hybrid DFT (HSE06) predicts that tetragonal CsLiMgS2 [I-4m2, tetragonal] has a theoretical minimum direct band gap of 4.51 eV and a theoretical E_g (with SOC) of 4.30 eV.

hybrid DFT (HSE06) gives tetragonal KNpF8 [P4/nmm, tetragonal] a theoretical minimum direct band gap of 3.42 eV, a theoretical E_g (with SOC) of 2.65 eV and a theoretical direct band gap with SOC of 2.65 eV.

hybrid DFT (HSE06) gives orthorhombic CsTbCdTe3 [Cmcm, orthorhombic] (remark: 4f levels left out) a theoretical minimum direct band gap of 2.25 eV, a theoretical E_g (with SOC) of 1.93 eV and a theoretical direct band gap with SOC of 2.00 eV.

hybrid DFT (HSE06) gives rhombohedral Li8PuO6 [R-3, rhombohedral] a theoretical minimum direct band gap of 3.74 eV.

hybrid DFT (HSE06) predicts that monoclinic YScNi2Sb2 [Pm, monoclinic] has a theoretical minimum direct band gap of 0.38 eV, a theoretical E_g (with SOC) of 0.34 eV and a theoretical direct band gap with SOC of 0.34 eV.

hybrid DFT (HSE06) gives trigonal BiZnInF6 [P312, trigonal] a theoretical minimum direct band gap of 4.50 eV, a theoretical E_g (with SOC) of 3.54 eV and a theoretical direct band gap with SOC of 3.66 eV.

hybrid DFT (HSE06) gives β-aluminum trihydride a theoretical minimum direct band gap of 4.56 eV and a theoretical E_g (with SOC) of 4.32 eV. When AlH3 (R-3c) is measured, the optical gap is 3.72 eV (powder, UV-vis diffuse reflectance absorption edge).

r²SCAN+U gives trigonal Tl3BiNp2O9 [P-3m1, trigonal] a theoretical minimum direct band gap of 1.90 eV and a theoretical E_g (with SOC) of 1.19 eV.

r²SCAN+rVV10 predicts that C15H18F2O4 [P21] has a theoretical minimum direct band gap of 4.67 eV.

hybrid DFT (HSE06) predicts that CsBaNpO4 [I4mm] has a theoretical minimum direct band gap of 3.31 eV.

hybrid DFT (HSE06) gives monoclinic C6H9GdO9 [P2_1, monoclinic] a theoretical minimum direct band gap of 6.42 eV.

GW (G₀W₀@r²SCAN) predicts that tetragonal K2PbP4O12 [I-4, tetragonal] has a theoretical minimum direct band gap of 8.53 eV, a quasiparticle renormalization factor Z at the VBM of 0.82, a spectral weight of the quasiparticle peak at the CBM of 0.86, a theoretical E_g (with SOC) of 7.34 eV and a theoretical direct band gap with SOC of 7.36 eV.

r²SCAN+rVV10 predicts that triclinic C10H14INO3 [P-1, triclinic] has a theoretical minimum direct band gap of 4.02 eV and a theoretical E_g (with SOC) of 3.84 eV.

r²SCAN+U gives trigonal BiMnPaO6 [P312, trigonal] a theoretical minimum direct band gap of 0.96 eV and a theoretical E_g (with SOC) of 0.84 eV.

hybrid DFT (HSE06) gives Ca2ZrTiO6 [P21/c] a theoretical minimum direct band gap of 4.58 eV and a theoretical E_g (with SOC) of 4.57 eV.

r²SCAN+rVV10 gives trigonal HfVAt6 [P-31m, trigonal] a theoretical minimum direct band gap of 1.42 eV and a theoretical E_g (with SOC) of 0.85 eV.

hybrid DFT (HSE06) gives monoclinic Yb2MgReO6 [P2_1/c, monoclinic] a theoretical minimum direct band gap of 1.29 eV.

hybrid DFT (HSE06) gives Sr5Sn2P6 [Pbam] a theoretical minimum direct band gap of 1.05 eV, a theoretical E_g (with SOC) of 1.02 eV and a theoretical direct band gap with SOC of 1.05 eV.

hybrid DFT (HSE06) gives Tl2ErF5 [Immm] (remark: 4f levels left out) a theoretical minimum direct band gap of 5.29 eV, a theoretical E_g (with SOC) of 4.75 eV and a theoretical direct band gap with SOC of 5.10 eV.

hybrid DFT (HSE06) predicts that trigonal Rb3CaNp2O9 [P-3m1, trigonal] has a theoretical minimum direct band gap of 2.35 eV.

hybrid DFT (HSE06) gives monoclinic Eu2Fe(BO3)2 [C2/m, monoclinic] a theoretical minimum direct band gap of 1.82 eV.

hybrid DFT (HSE06) gives orthorhombic Sc2NpPuO8 [Cmmm, orthorhombic] a theoretical minimum direct band gap of 2.74 eV.

hybrid DFT (HSE06) predicts that C17H13N3OS [P21/m] has a theoretical minimum direct band gap of 2.65 eV and a theoretical E_g (with SOC) of 2.61 eV.

hybrid DFT (HSE06) predicts that C13H16O4S2 [P21] has a theoretical minimum direct band gap of 5.37 eV and a theoretical E_g (with SOC) of 5.36 eV.